Ta3Zr3CN2 (#156)
functional: PET-OMAD-S (machine-learned potential)
bulk elastic modulus: 190 GPa

Ba2Al4Si3As (P-4m2)
functional: PET-MAD-S 1.6 (machine-learned potential)
bulk elastic modulus: 60 GPa

PtNi2Al (#119)
functional: DFT-PBEsol
bulk elastic modulus: 216 GPa

Ir3Li (#123)
functional: DFT-PBEsol
bulk elastic modulus: 121 GPa

CaAgInSi2 (#119)
functional: MACE-MPA-0 (machine-learned potential)
bulk elastic modulus: 60 GPa

VOsSb (#216)
functional: DFT-PBEsol
bulk elastic modulus: 195 GPa

CaSiO2S (#99)
functional: SevenNet-l3i5 (machine-learned potential)
bulk elastic modulus: 117 GPa

NbNiGe (#186)
functional: PET-OMat-S (machine-learned potential)
bulk elastic modulus: 167 GPa

In3AsS2 (#71)
functional: DFT-PBEsol
bulk elastic modulus: 68 GPa

MoRh3Ga2 (P4/mmm)
functional: DFT-PBEsol
bulk elastic modulus: 240 GPa

TaTiC (#157)
functional: DFT-PBEsol
bulk elastic modulus: 233 GPa

CsZnTlCl4 (#107)
functional: PET-MAD-S 1.6 (machine-learned potential)
bulk elastic modulus: 16 GPa

VSi3C4 (#8)
functional: MACE-MPA-0 (machine-learned potential)
bulk elastic modulus: 188 GPa

KTlBr2 (#123)
functional: DFT-PBEsol
bulk elastic modulus: 18 GPa

Zr3Ir6FeCo2 (#12)
functional: DFT-PBEsol
remark: not the ground state
bulk elastic modulus: 255 GPa

B2 iron monosilicide
functional: DFT-PBEsol
bulk elastic modulus: 261 GPa
experimental value: bulk modulus 225 GPa (powder, experimental equation of state to 67 GPa)